monoclinic GaAlCa₃As₄ (space group No. 5); LDA; volume 23.0 Å³/atom
cubic InRh₂Li (space group No. 225); r²SCAN; volume 14.7 Å³/atom
tetragonal MoTaN (space group No. 129); rev-vdW-DF2; volume 12.3 Å³/atom; vs measured: volume 12.34 Å³/atom (diffraction)
orthorhombic MgSc₂ (space group No. 63); PET-OMat-S (machine-learned potential); volume 23.9 Å³/atom
Ga2AlNP2 (space group Imm2); PET-OMAD-S+D3(BJ) (machine-learned potential); volume 16.2 Å³/atom
tetragonal SnHgCuNaS₄ (space group No. 82); HSE06; volume 24.1 Å³/atom
antifluorite Li₂S; WC; volume 15.4 Å³/atom; vs measured: volume 15.62 Å³/atom (diffraction)
ZnHfO3 (space group R3c); LDA; volume 11.1 Å³/atom